First-principles data

formula	symmetry	measured	method	result
B1 magnesium selenide	-	-	r2SCAN+rVV10	net magnetic moment μ 0.0 μ_B/atom
hexagonal titanium tin oxide Ti₅Sn₃O(101̄2) surface	#193	-	r2SCAN	surface energy per unit area 1.4 J/m2
α-quartz silica	-	volume 13.03 Å³/atom (diffraction)	r2SCAN	average volume per atom 13 Å³/atom
monoclinic GaSiO₃	#4	-	r2SCAN	ρ 3.25 g/cm³; energy relative to competing phases 111 meV/atom; cohesive energy of the solid 5.62 eV/atom
palmierite-type strontium orthovanadate	-	-	r2SCAN+rVV10	ρ 4.54 g/cm³; energy relative to competing phases -95 meV/atom; cohesive energy of the solid 6.14 eV/atom
trigonal lithium cadmium oxide Li₂CdO₂	#164	-	r2SCAN	ρ 5.19 g/cm³; energy relative to competing phases -2 meV/atom; cohesive energy of the solid 3.66 eV/atom
monoclinic titanium tin oxide Ti₃SnO₈(111̄) surface	#3	-	r2SCAN+U+rVV10	surface energy per unit area 1.4 J/m2
cubic nickel indium nitride Ni₃InN	#221	-	r2SCAN	calculated E_gap 0.0 eV
tetragonal molybdenum iron silicide Mo₄Fe₄Si₇	#139	-	r2SCAN	highest magnetic moment on any atom 1.65 μ_B; μ0M 0.00 T; magnitude of the spin polarisation of the Fermi-level density of states 0.00 %; E(lowest non-FM order) − E(FM) -40 meV per magnetic atom
monoclinic strontium titanium oxide Sr₂Ti₆O₁₃	#12	-	r2SCAN	rigidity modulus 64 GPa; Young's modulus E 167 GPa
Ag2CdGeTe4	I-4	-	r2SCAN	bulk elastic modulus 43 GPa
tetragonal lead cerium vanadium oxide PbCeV₂O₈	#119	-	r2SCAN+U+rVV10	E_form -2.6 eV/atom